{"formula": "La3Pd6Al2", "sg": "Im-3m", "xc": "DFT (r2SCAN)", "maximum on-site magnetic moment [Bohr magnetons]": 0.09, "saturation magnetic polarisation Js [T]": 0.07, "spin polarization ratio at the Fermi energy (absolute value) [%]": 21}
{"formula": "MnGe23O48", "sg": "C2", "xc": "r²SCANh", "remark": "the magnetic order is undecided", "maximum on-site magnetic moment [Bohr magnetons]": 2.34, "saturation magnetic polarisation Js [T]": 0.04}
{"formula": "Cu15Cd8TiSn8Te16S16", "sg": "P1", "xc": "r²SCAN+rVV10", "remark": "the magnetic order is undecided", "maximum on-site magnetic moment [Bohr magnetons]": 0.72, "saturation magnetic polarisation Js [T]": 0.01, "FM stabilisation energy against the most favourable competing order [meV per magnetic atom]": 0.0}
{"formula": "Ca3CePt4", "sg": "I4/mmm", "xc": "DFT (r2SCAN)", "remark": "the magnetic order is undecided", "maximum on-site magnetic moment [Bohr magnetons]": 0.82, "saturation magnetic polarisation Js [T]": 0.06, "spin polarization ratio at the Fermi energy (absolute value) [%]": 41}
{"formula": "SrNiZr7O16", "sg": "P1", "xc": "r²SCAN0", "remark": "the magnetic order is undecided", "maximum on-site magnetic moment [Bohr magnetons]": 1.72, "saturation magnetic polarisation Js [T]": 0.07}
{"formula": "Th2Mn12P7", "sg": "P-6", "xc": "r²SCAN+rVV10", "maximum on-site magnetic moment [Bohr magnetons]": 3.74, "saturation magnetic polarisation Js [T]": 0.00, "spin polarization ratio at the Fermi energy (absolute value) [%]": 0.00, "FM stabilisation energy against the most favourable competing order [meV per magnetic atom]": -114}
{"formula": "Pd(BF4)F", "sg": "P4/n", "xc": "r²SCAN+rVV10", "maximum on-site magnetic moment [Bohr magnetons]": 1.34, "saturation magnetic polarisation Js [T]": 0.00, "FM stabilisation energy against the most favourable competing order [meV per magnetic atom]": -155}
{"formula": "Rh2CoSn", "sg": "I4/mmm", "xc": "DFT (r2SCAN)", "maximum on-site magnetic moment [Bohr magnetons]": 2.13, "saturation magnetic polarisation Js [T]": 0.55, "spin polarization ratio at the Fermi energy (absolute value) [%]": 21, "measured": "saturation moment per atom 0.61 μB"}